Within DFT (PBE), InAlNSb (P3m1) is found to have a DOS within ~0.4 eV of E_F of 0.226 states/eV per atom.

ferroelectric LiNbO3 was studied in DFT (PBEsol), where its lattice constant a equals 5.130 angstrom, its density equals 4.676 g/cm³, its nearest-neighbor distance averaged over all atoms equals 1.916 angstrom and its average distance d_avg from Nb to the 6 nearest atoms equals 1.999 angstrom. As measured, it has a = 5.148, c = 13.863 Å (297 K) and a density of 4.64 g/cm³ (trigonal 3m, single crystal).

HfTi2N3 (I4/mmm) was studied in DFT (PBE), where its V/N equals 10.4 Å^3/atom.

A neutral S vacancy defect in MoSSe (Pnma) (24-atom cell) was studied in HSE06@PBE, where its computed max. energy gap near E_F equals 0.703 eV and its computed HOMO-LUMO gap equals 0.703 eV. Measurements on MoSSe (Janus 1H monolayer, P3m1) find an optical gap of 1.75 eV (monolayer, 77 K, photoluminescence).